Compound  Symmetry  Case  lab value  Functional  Remark  Result
rutile SnO₂  P4₂/mnm  uniaxially strained by +3% along [001], zero transverse strain  -  PBEsol  -  lowest optical phonon at the zone centre (negative if imaginary) 123.4 cm⁻¹
WTi₃O₈  Cmmm  -  -  RPBE  -  volume 11.1 Å³ per atom
quartz (SiO₂)  P3₂21  (0001)-plane biaxial strain: +1%  -  Tersoff (force field)  -  energy relative to the unstrained cell 0.887 meV/atom; mean in-plane stress, positive in tension 1.031 GPa
TeSe₅  P1  uniaxially strained by -3% along [001], zero transverse strain  -  PBEsol  -  mean distance to the nearest neighbour 2.488 Å; shortest distance from Se to its first shell of neighbours 2.445 Å; longest distance from Se to its first shell of neighbours 2.643 Å
SnGeSi6  P-42m  -  -  MACE-MPA-0 (machine-learned potential)  -  shear modulus (Hill average) 38.44 GPa; Young's modulus (Hill average) 99.11 GPa; elastic constant C11 116.9 GPa; elastic constant C12 57.50 GPa; elastic constant C13 58.98 GPa; elastic constant C33 119.9 GPa
TiZrSe₄  P-3m1  keeping the HfZrSe₄ lattice  -  rev-vdW-DF2  -  mean distance to the nearest neighbour 2.654 Å; mean distance from the Ti site to its 6 nearest neighbours 2.611 Å
cubic inverse perovskite Ca₃GeO  -  -  a = 4.728 Å (diffraction)  r2SCAN  -  density 3.308 g/cm³; mean distance to the nearest neighbour 2.553 Å; lattice constant a 4.716 Å; mean distance from the Ge site to its 12 nearest neighbours 3.334 Å
Mg6ZnS7  R-3m  -  -  MACE-MPA-0 (machine-learned potential)  -  bulk modulus 72 GPa
ZrTiO₄  I-4m2  -  ZrTiO4 (orthorhombic, Pbcn): density 5.15 g/cm³ (theoretical density from unit cell)  LDA  -  lattice constant a 3.860 Å; lattice constant c 10.07 Å; density 4.493 g/cm³; mean distance to the nearest neighbour 1.965 Å; shortest distance from Ti to its first shell of neighbours 1.950 Å; longest distance from Ti to its first shell of neighbours 1.963 Å
Ga₃NO₃  R-3m  -1% strain applied along the [11-20] axis  -  PBE  -  energy relative to the unstrained cell 0.918 meV/atom; uniaxial stress, positive in tension -2.573 GPa
BiSbS₄  P-6m2  -  -  r2SCAN  -  density of states within about 0.2 eV of the Fermi level 0.567 states/eV per atom
ZrTiMo₂Si₄  Pmm2  +1% strain applied along the [001] axis  -  PBE  -  density of states within about 0.2 eV of the Fermi level 0.592 states/eV per atom; energy relative to the unstrained cell 0.598 meV/atom; uniaxial stress, positive in tension 1.243 GPa
RuNiCuAl3  P3m1  -  -  MACE-MPA-0 (machine-learned potential)  without LO-TO splitting  highest zone-center phonon 334 cm⁻¹
Sn₆SiO₈  P6₃mc  -0.5% strain applied along the [0001] axis  unstrained Sn6SiO8 (P63mc): volume 18.77 Å³/atom (diffraction)  PBE  -  volume 19.0 Å³ per atom
cubic perovskite CsPbI₃  -  at 1 GPa  -  HSE06@PBE  -  computed band gap 1.64 eV
VO₂  I4/mmm  -  VO2 (P21/c): density 4.65 g/cm³  r2SCAN  -  lattice constant a 9.851 Å; lattice constant c 5.794 Å; density 1.960 g/cm³; mean distance to the nearest neighbour 1.768 Å; shortest distance from V to its first shell of neighbours 1.767 Å; longest distance from V to its first shell of neighbours 1.770 Å